{"compound": "K2ZrTiO6", "space_group": "Cm, #8", "system": "uniaxial strain ε = +1.6% along [100]", "method": "r²SCAN+rVV10", "theoretical direct band gap [eV]": 2.851}
{"compound": "Mg3Sn4GeO8", "space_group": "Pm, #6", "system": "P = 3 GPa", "method": "LDA", "theoretical direct band gap [eV]": 0.746}
{"compound": "chalcopyrite CuGaSe2", "method": "r²SCAN", "theoretical direct band gap [eV]": 0.560, "lab value": "band gap = 1.67 eV (chalcopyrite, direct)"}
{"compound": "KCu3S2", "space_group": "R-3m, #166", "method": "vdW-DF-C09", "remark": "doubtful: the gap is so narrow that the bands may be crossed or inverted", "theoretical direct band gap [eV]": 0.203, "lab value": "KCu3S2 (C2/m): band gap = 1.46 eV (powder, UV-vis absorption)"}
{"compound": "PbHfN2", "space_group": "P4/nmm, #129", "method": "LDA", "theoretical direct band gap [eV]": 0.698}
{"compound": "InGa2Al3As6", "space_group": "P3m1", "system": "-1.6% uniaxial strain along [11-20]", "method": "HSE", "theoretical direct band gap [eV]": 1.368, "hole effective mass (harmonic mean over directions) [m_e]": 0.278, "ΔE vs. the undeformed cell [meV per atom]": 2.657, "σ (uniaxial, tension positive) [GPa]": -2.216}
{"compound": "CSi5", "space_group": "R32, #155", "system": "-1% biaxial strain parallel to (0001)", "method": "HSE", "theoretical direct band gap [eV]": 1.390, "ΔE vs. the undeformed cell [meV per atom]": 3.223, "average in-plane stress (tensile positive) [GPa]": -3.232}
{"compound": "zinc-blende SiSn", "method": "SCAN", "theoretical direct band gap [eV]": 0.881}
{"compound": "CaO6I2", "space_group": "C2/c, #15", "method": "HSE", "theoretical direct band gap [eV]": 4.783}
{"compound": "KLiNb2O6", "space_group": "R3", "method": "GGA-PBEsol", "theoretical direct band gap [eV]": 4.058}
{"compound": "BaKBiTe3", "space_group": "P21/m", "method": "HSE", "theoretical direct band gap [eV]": 1.992}
{"compound": "As4S3Te3", "system": "sheet, +3% biaxial strain in its plane", "method": "HSE06@PBE", "theoretical direct band gap [eV]": 1.393}
{"compound": "SnGeSi6", "space_group": "I-4, #82", "system": "-1.2% biaxial strain parallel to (100)", "method": "HSE", "theoretical direct band gap [eV]": 1.005, "hole effective mass (harmonic mean over directions) [m_e]": 0.201, "ΔE vs. the undeformed cell [meV per atom]": 3.276, "average in-plane stress (tensile positive) [GPa]": -2.004}
{"compound": "chalcopyrite AgGaS2", "system": "+0.8% biaxial strain parallel to (100)", "method": "GW (G₀W₀@HSE06)", "theoretical direct band gap [eV]": 2.556, "lab value": "unstrained AgGaS2 (chalcopyrite, I-42d): band gap = 2.55 eV"}
{"compound": "CsMg3CdSb3", "space_group": "Pmm2", "method": "SCAN0", "theoretical direct band gap [eV]": 1.974}
{"compound": "Zn2Si2P3As", "space_group": "C2, #5", "method": "HSE", "theoretical direct band gap [eV]": 1.916, "hole effective mass (harmonic mean over directions) [m_e]": 0.273}
{"compound": "In4Ga2P5As", "space_group": "P3m1", "system": "+3% uniaxial strain along [1-100]", "method": "GGA-PBEsol", "remark": "doubtful: the gap is so narrow that the bands may be crossed or inverted", "theoretical direct band gap [eV]": 0.054}
{"compound": "C18H12N2S2", "space_group": "C2, #5", "method": "PBEsol+D3", "theoretical direct band gap [eV]": 3.002}
{"compound": "monoclinic CBr4", "space_group": "C2/c", "system": "at 4 GPa", "method": "DD-RSH-CAM", "theoretical direct band gap [eV]": 4.450}
{"compound": "TiSSe", "space_group": "I212121, #24", "system": "uniaxial [010] strain of +2%, laterally clamped", "method": "GGA-PBEsol", "theoretical direct band gap [eV]": 1.439}
{"compound": "ZrMoWO8", "space_group": "Cm, #8", "system": "P = 6 GPa", "method": "GW (G₀W₀@PBE)", "theoretical direct band gap [eV]": 4.702}
{"compound": "Bi2O2Se", "space_group": "I4/mmm, #139", "system": "uniaxial strain ε = -0.8% along [100]", "method": "HSE", "theoretical direct band gap [eV]": 2.177, "hole effective mass (harmonic mean over directions) [m_e]": 0.457, "ΔE vs. the undeformed cell [meV per atom]": 0.554, "σ (uniaxial, tension positive) [GPa]": -1.079, "lab value": "unstrained Bi2O2Se (I4/mmm): hole mass = 2.41 m_e (single crystal, longitudinal, ARPES)"}
{"compound": "Zr3TiSe8", "space_group": "Cmmm", "system": "-1.5% uniaxial strain along [010]", "method": "sX-LDA", "theoretical direct band gap [eV]": 0.203}
{"compound": "PbCdSnTe3", "space_group": "P3m1, #156", "system": "+1.2% biaxial strain parallel to (0001)", "method": "rSCAN", "remark": "doubtful: the gap is so narrow that the bands may be crossed or inverted", "theoretical direct band gap [eV]": 0.750}